Computed values

At the HSE06 hybrid DFT level, the monoclinic Au8CuGe2(010) surface in C2/m (t_film = 16.0 Å) shows a computed bandgap energy of 0.00 eV.

At the HSE12s level, the orthorhombic Zr2Ru3PdSi3(010) surface in Amm2 (t_film = 10.9 Å) shows a computed bandgap energy of 0.00 eV.

According to DFT (PBEsol), the (110) surface of Nb4W3Mo4 in C2/m (4.4 Å film) has a computed bandgap energy of 0.00 eV.

According to HSE06 hybrid DFT, the tetragonal LaPdGeP(100) surface in P4/nmm (t_film = 10.4 Å) has a computed bandgap energy of 0.00 eV.

According to LAK, the (010) surface of GeSiO4 in Pc (21.2 Å film) has a computed bandgap energy of 3.48 eV.

At the DFT (PBEsol) level, the hexagonal Hf4SbAsP2(11-20) surface in P-6m2 (t_film = 7.4 Å) shows a computed bandgap energy of 0.00 eV.

At the DFT (PBEsol) level, the (11-20) surface of K2PdNiH6 in P-3m1 (8.4 Å film) shows a computed bandgap energy of 0.00 eV.

At the r2SCAN meta-GGA level, the orthorhombic MnFe3Co(010) surface in Cmmm (t_film = 9.9 Å) shows a computed bandgap energy of 0.00 eV.

According to MS-B86bl, NbIr in P4/mmm has a computed bandgap energy of 0.00 eV. Experimentally, NbIr (phase not stated) has a band gap of 0 eV (a metal, no gap).

At the HSEsol level, monoclinic LiPoO2Br in P2_1/m shows a computed bandgap energy of 4.18 eV.

At the DD-r2SCANH level, monoclinic AlGaSb2O8 in P2 shows a computed bandgap energy of 4.58 eV.

According to HSE06 hybrid DFT, the trigonal In2Al2P3As(11-20) surface in P3m1 (t_film = 8.1 Å) has a computed bandgap energy of 2.51 eV.

At the HSE06@PBE level, monoclinic Ge4Si in C2/m shows a computed bandgap energy of 0.91 eV. Measurements on Ge0.8Si0.2 (alloy, Fd-3m) find a band gap of 0.86 eV (single crystal).

According to HISS, the monoclinic AuBiO2(001) surface in P2_1/m (t_film = 11.8 Å) has a computed bandgap energy of 2.64 eV.

At the EV93 level, orthorhombic WSi2C3 in Imm2 shows a computed bandgap energy of 0.00 eV.

At the HSEsol level, orthorhombic SrAg2GeS4 in Pmn2_1 shows a computed bandgap energy of 2.34 eV. Experimentally, SrAg2GeS4 (tetragonal Ag2BaGeS4 type, I-42m) has a band gap of 1.73 eV (powder, diffuse reflectance).